DFT results

Compound; Space group; System; Theory; Volume [Å³ per atom]; experiment
zinc-blende gallium(III) phosphide; F4̄3m; at 1 GPa; revPBE; 21; GaP (F-43m) at ambient pressure: volume 20.24 Å³/atom (diffraction)